{"compound": "orthorhombic Mo₅Sc", "space_group": "Cmmm", "method": "HSE03+SOC", "theoretical Eg [eV]": 0.0}
{"compound": "orthorhombic Pt₂Si", "space_group": "Immm", "method": "r2SCAN", "theoretical Eg [eV]": 0.0}
{"compound": "delafossite CuLaO₂", "method": "HSE06", "theoretical Eg [eV]": 3.8}
{"compound": "triclinic BiTeH", "space_group": "P1̄", "method": "r2SCAN+rVV10", "theoretical Eg [eV]": 0.0}
{"compound": "CdHfN2", "space_group": "R-3m", "system": "+0.8% biaxial strain in the (0001) plane", "method": "HSE12", "theoretical Eg [eV]": 3.2}
{"compound": "rhombohedral CaSrNCl", "space_group": "R3m", "method": "HSE12s", "theoretical Eg [eV]": 3.2}
{"compound": "orthorhombic Au₂Ag₂La", "space_group": "Immm", "method": "HSEsol", "theoretical Eg [eV]": 0.0}
{"compound": "orthorhombic GeSiO₄", "space_group": "Cmmm", "system": "-1% (001) biaxial strain", "method": "HSEsol", "theoretical Eg [eV]": 5.3}
{"compound": "rhombohedral Mo₂O₃", "space_group": "R3̄c", "method": "HSEsol+SOC", "theoretical Eg [eV]": 0.0}
{"compound": "monoclinic V₂CdZnCu₂O₈", "space_group": "C2/m", "system": "+4.5% (001) biaxial strain", "method": "DD-RSH-CAM", "theoretical Eg [eV]": 4.0}
{"compound": "tetragonal Ni₂LaP₂", "space_group": "I4/mmm", "system": "under 6 GPa pressure", "method": "PBEsol+DMFT", "theoretical Eg [eV]": 0.0, "experimental value": "Ni2LaP2 (I4/mmm) at ambient pressure: band gap = 0 eV (metallic, no gap)"}
{"compound": "orthorhombic AgCs₄I₃", "space_group": "Cmmm", "system": "under 8 GPa pressure", "method": "rSCAN", "theoretical Eg [eV]": 1.1}
{"compound": "tetragonal CuZr₃", "space_group": "P4/mmm", "method": "HSE06", "theoretical Eg [eV]": 0.0}
{"compound": "tetragonal Pt₄Zr₃As₄", "space_group": "I4̄2m", "method": "WC", "theoretical Eg [eV]": 0.2}
{"compound": "tetragonal ZnAgAu₂Y₂Mg₂", "space_group": "P4̄m2", "method": "r2SCAN+SOC", "theoretical Eg [eV]": 0.0}
{"compound": "tetragonal Al₂GaP₃", "space_group": "I4̄m2", "system": "under biaxial strain of +2% in the (001) plane, other dimensions fixed", "method": "DD-r2SCANH", "theoretical Eg [eV]": 2.4}
{"compound": "wurtzite CdSe", "space_group": "P63mc", "system": "-1.5% biaxial strain in the (0001) plane", "method": "GW (G0W0 from PBE)", "theoretical Eg [eV]": 1.3, "experimental value": "unstrained CdSe (P63mc): band gap = 1.8 eV (295 K)"}
{"compound": "tetragonal AlNiRuTi", "space_group": "P4mm", "system": "in the TiRuRhAl lattice", "method": "vdW-DF-cx", "theoretical Eg [eV]": 0.0}
{"compound": "Mn5Ge", "space_group": "P-3m1", "method": "LDA", "theoretical Eg [eV]": 0.0}
{"compound": "cubic Zn₄SO₃", "space_group": "P4̄3m", "method": "PBEsol", "theoretical Eg [eV]": 0.4}
{"compound": "tetragonal Cd₂STe", "space_group": "I4̄2d", "method": "PBEsol", "theoretical Eg [eV]": 0.7}
{"compound": "tetragonal Ag₂BaS₂", "space_group": "I4₁/amd", "method": "MS2", "theoretical Eg [eV]": 2.3}
{"compound": "orthorhombic Rb₂P₂SO₅", "space_group": "Imm2", "system": "in the Cs₂P₂SO₅ lattice", "method": "PBEsol", "theoretical Eg [eV]": 3.9}
{"compound": "rhombohedral GaAl₃P₂Bi₂", "space_group": "R3m", "system": "under biaxial strain of +1.5% in the (0001) plane, other dimensions fixed", "method": "HSE06", "theoretical Eg [eV]": 0.0}
{"compound": "MoRu3", "space_group": "P63/mmc", "method": "MS-PBEl", "theoretical Eg [eV]": 0.0}
{"compound": "trigonal Zr₂N₂Se", "space_group": "P3̄m1", "method": "HSE06", "theoretical Eg [eV]": 1.2}
{"compound": "monoclinic Nb₅Ti", "space_group": "C2/m", "method": "r2SCAN-L", "theoretical Eg [eV]": 0.0}
{"compound": "rhombohedral Al₄CdP₄Te", "space_group": "R3m", "system": "in the CdAl₄P₄Se lattice", "method": "BEEF-vdW", "theoretical Eg [eV]": 0.3}
{"compound": "orthorhombic NdSeF", "space_group": "Cmme", "system": "in the NdTeF lattice", "method": "HSE06", "theoretical Eg [eV]": 1.8}
{"compound": "orthorhombic Pb₃S₂Se", "space_group": "Cmcm", "method": "LDA", "theoretical Eg [eV]": 0.9}
{"compound": "orthorhombic HgCdS₂", "space_group": "Pmn2₁", "method": "WC", "remark": "doubtful: the gap is so narrow that the bands may be crossed or inverted", "theoretical Eg [eV]": 0.1}
{"compound": "LaAt3", "space_group": "Cmcm", "method": "HSE06+D3(BJ)", "theoretical Eg [eV]": 1.9}